Calculated properties

When a mercury substitutional on indium (Hg(In)) in wurtzite InAs [P6_3mc, No. 186] (1 out of 18) is calculated with HSE06, the calculated largest spacing between adjacent energy levels near the Fermi level is 0.280 eV and the calculated E_gap (HOMO-LUMO) is 0.000 eV. When InAs (wurtzite, P63mc) is measured, the band gap is 0.48 eV (nanostructure, 10 K, polarized photocurrent spectroscopy).

When KAgSiF6 [P312] is calculated with LDA, the calculated largest spacing between adjacent energy levels near the Fermi level is 3.007 eV and the calculated E_gap (HOMO-LUMO) is 3.007 eV.

When Au substituting for Zr in ZrSiO4 [I41/amd] (1 in 6) is calculated with GGA-PBEsol, the calculated largest spacing between adjacent energy levels near the Fermi level is 3.175 eV and the calculated E_gap (HOMO-LUMO) is 0.000 eV. As measured, undoped ZrSiO4 (body-centred tetragonal, I41/amd) has a band gap of 6.5 eV (approximate experimental value).

When a neutral Cl vacancy (site 1 of 3) in BaGdCl5 [C2/c] (28-atom cell) is calculated with r²SCAN, the calculated largest spacing between adjacent energy levels near the Fermi level is 4.349 eV and the calculated E_gap (HOMO-LUMO) is 0.000 eV.

We ran HSE06 on a selenium substitutional on sulfur (Se(S)) (next to 4 Cd) in ordered Cd0.5Zn0.5S [Pmm2, No. 25] (1 out of 12) and found that its calculated largest spacing between adjacent energy levels near the Fermi level is 2.332 eV and its calculated E_gap (HOMO-LUMO) is 2.332 eV.

When Sc4GaAl3N8 [Cm] is calculated with HSE06, the calculated largest spacing between adjacent energy levels near the Fermi level is 3.814 eV and the calculated E_gap (HOMO-LUMO) is 3.814 eV.

We ran DD-r²SCANH on plumboselite (Pb3SeO5) [Cmc21] and found that its calculated largest spacing between adjacent energy levels near the Fermi level is 4.208 eV and its calculated E_gap (HOMO-LUMO) is 4.208 eV.

When Rb2AgAsS4 [P-1, No. 2] is calculated with HSE06, the calculated largest spacing between adjacent energy levels near the Fermi level is 2.728 eV and the calculated E_gap (HOMO-LUMO) is 2.728 eV.

When ordered Hg0.25Zn0.75S [Pm, No. 6] is calculated with HSE06, the calculated largest spacing between adjacent energy levels near the Fermi level is 2.190 eV and the calculated E_gap (HOMO-LUMO) is 2.190 eV.

When a neutral chlorine monovacancy (V(Cl)) (next to 1 Ag) in Fr2AgAuCl6 [I4/mmm, No. 139] (30-site supercell) is calculated with BEEF-vdW, the calculated largest spacing between adjacent energy levels near the Fermi level is 0.625 eV and the calculated E_gap (HOMO-LUMO) is 0.000 eV.

We ran DD-r²SCANH on a zirconium substitutional on titanium (Zr(Ti)) in HfTiN2O [I4mm, No. 107] (1 out of 5) and found that its calculated largest spacing between adjacent energy levels near the Fermi level is 2.477 eV and its calculated E_gap (HOMO-LUMO) is 2.477 eV.

We ran v2-sregTM on chalcopyrite CdSiAs2 [I-42d, No. 122] and found that its calculated largest spacing between adjacent energy levels near the Fermi level is 0.995 eV and its calculated E_gap (HOMO-LUMO) is 0.995 eV. Experimentally, it has a band gap of 1.55 eV (chalcopyrite).